DFT results

## Ga₅N₃As₂ (R3m, No. 160)
DFT (PBEsol) results
volume: 15.4 Å³/atom

## ordered AlP₀.₅As₀.₅ (P3m1, No. 156), uniaxial [0001] strain of -1.5%
r2SCAN meta-GGA results
mean transverse strain: 0.289 %

## BaInGe (P3m1, No. 156)
HSE06 hybrid DFT results
remark: doubtful: it includes the strain energy of another functional's geometry
formation energy: -0.53 eV/atom

## PtAg₃ (Pm-3m, No. 221), (111) biaxial strain, ε = -1%
HSE06 hybrid DFT results
lowest optical phonon at the zone centre (negative if imaginary): 111.7 cm⁻¹

## ScRuCo2C (P4/mmm), -1% biaxial strain in the (001) plane
PBEsol+SOC results
density of states within about 0.2 eV of the Fermi level: 0.436 states/eV per atom
largest spin moment on one atom: 0.514 μB
largest orbital moment on one atom, in size: 0.009 μB

## Mg2Zr3O8 (C2/m)
SevenNet-0 (machine-learned potential) results
shear modulus (Hill average): 36.17 GPa
Young's modulus (Hill average): 97.80 GPa
Poisson's ratio (Hill average): 0.352
longitudinal speed of sound in a polycrystal: 6.064 km/s
transverse speed of sound in a polycrystal: 2.900 km/s
elastic Debye temperature: 409.1 K

## ScAgCuIn (F-43m, No. 216)
r2SCAN+SOC results
volume: 17.7 Å³/atom

## cinnabar-type cadmium(II) telluride
r2SCAN meta-GGA results
lattice constant a: 4.561 Å
lattice constant c: 10.47 Å
density: 6.339 g/cm³
mean distance to the nearest neighbour: 2.870 Å
shortest distance from Cd to its first shell of neighbours: 2.870 Å
longest distance from Cd to its first shell of neighbours: 2.873 Å
measured: CdTe (F-43m): density = 5.849 g/cm³

## Al₄NAs₃ (Amm2, No. 38), (010) biaxial strain, ε = +1%
r2SCAN-L results
energy relative to the unstrained cell: 1.760 meV/atom
mean in-plane stress, positive in tension: 1.581 GPa

## rhombohedral germanium(II) telluride
r2SCAN meta-GGA results
lattice constant a: 4.187 Å
lattice constant c: 11.03 Å
density: 5.955 g/cm³
mean distance to the nearest neighbour: 2.815 Å
shortest distance from Ge to its first shell of neighbours: 2.815 Å
longest distance from Ge to its first shell of neighbours: 3.293 Å
measured: a = 4.16, c = 10.677 Å (powder XRD), density = 6.19 g/cm³ (rhombohedral)

## MgAgZn₂ (I-4m2, No. 119)
DFT-LDA results
theoretical band gap: 0.00 eV

## La2ScAlO6 (R-3)
PET-OMat-S (machine-learned potential) results
remark: without LO-TO splitting
highest zone-center phonon: 695 cm-1

## Ba3MoO6 (C2/m), +1.5% biaxial strain in the (001) plane
HSE06 hybrid DFT results
theoretical band gap: 3.39 eV

## Sc₂TiAl (Fm-3m, No. 225)
PET-OMat-S (machine-learned potential) results
formation energy: -0.15 eV/atom

## ordered Zr₂.₅Ti₀.₅Sn (I4/mmm, No. 139), shear strain of +3% between the [001] and [110] directions
HSE06 hybrid DFT results
density of states within about 0.2 eV of the Fermi level: 0.816 states/eV per atom
energy relative to the unstrained cell: 5.061 meV/atom
shear stress: 2.521 GPa

## BeMgZn₂S₄ (P-42m, No. 111)
DFT (PBEsol) results
volume: 18.6 Å³/atom

## Cu₃Au₂Sn (C2/m, No. 12)
r2SCAN meta-GGA results
density of states within about 0.4 eV of the Fermi level: 0.289 states/eV per atom

## ScAuSe2 (P-3m1)
HSE06 hybrid DFT results
theoretical smallest direct gap: 1.505 eV

## RbCuS (Cmcm, No. 63)
r2SCAN meta-GGA results
density: 2.973 g/cm³
mean distance to the nearest neighbour: 2.523 Å
lattice constant a: 6.608 Å
lattice constant b: 11.42 Å
lattice constant c: 5.362 Å
shortest distance from Cu to another atom: 2.137 Å

## ZrWCoSi₂ (I-4m2, No. 119), (110)-plane biaxial strain: +3%, cell clamped out of plane
r2SCAN meta-GGA results
mean distance to the nearest neighbour: 2.533 Å
shortest distance from Zr to its first shell of neighbours: 2.904 Å
longest distance from Zr to its first shell of neighbours: 2.976 Å

## Ba₃HfTi₂O₉ (P-3m1, No. 164)
DFT-LDA results
hole mass (harmonic mean over directions): 1.196 m_e

## cuprite (red copper oxide), uniaxially strained by +2.25% along [111], zero transverse strain
N12 results
energy relative to the unstrained cell: 1.933 meV/atom
uniaxial stress, positive in tension: 2.642 GPa

## InAl2B2N5 (Imm2), +1.5% uniaxial strain along [001]
DSH results
theoretical band gap: 4.03 eV

## TiMoPd (P4/nmm, No. 129)
DFT (PBEsol) results
density of states within about 0.2 eV of the Fermi level: 0.650 states/eV per atom
shear modulus (Hill average): 83.61 GPa
Young's modulus (Hill average): 220.1 GPa
elastic constant C11: 309.9 GPa
elastic constant C12: 154.6 GPa
elastic constant C13: 151.2 GPa

## SrZn2P2 (I4/mmm)
HSE06 hybrid DFT results
theoretical smallest direct gap: 1.383 eV
measured: SrZn2P2 (P-3m1): smallest direct gap = 1.89 eV (powder, diffuse reflectance)

## In₂GaAl₃P₆ (P31m, No. 157)
evGW0@PBEsol results
theoretical band gap: 2.26 eV

## ordered ZnS₀.₇₅Te₀.₂₅ (Amm2, No. 38)
r2SCAN+D3(BJ)+SOC results
formation energy: -0.84 eV/atom

## Ir₃In₂Al (P4/mmm, No. 123)
r2SCAN+SOC results
volume: 15.7 Å³/atom

## LaPt₂Ag₂ (Fmmm, No. 69)
HSE06 hybrid DFT results
volume: 21.0 Å³/atom

## ordered Ba₀.₅Ca₀.₅Mo₂O₄ (Amm2, No. 38)
HSE06 hybrid DFT results
formation energy: -1.84 eV/atom

## ordered Ta₀.₅Nb₀.₅Pd₂ (C2/m, No. 12)
r2SCAN meta-GGA results
lattice constant a: 4.821 Å
lattice constant b: 8.422 Å
lattice constant c: 2.851 Å
density: 12.45 g/cm³
mean distance to the nearest neighbour: 2.785 Å
mean distance from Ta to its 12 nearest neighbours: 2.801 Å

## ordered GaSb₀.₂₅As₀.₇₅ (Cm, No. 8)
r2SCAN+D3(BJ)-ATM results
energy of mixing from GaAs and GaSb in the P63mc structure: 29.73 meV/atom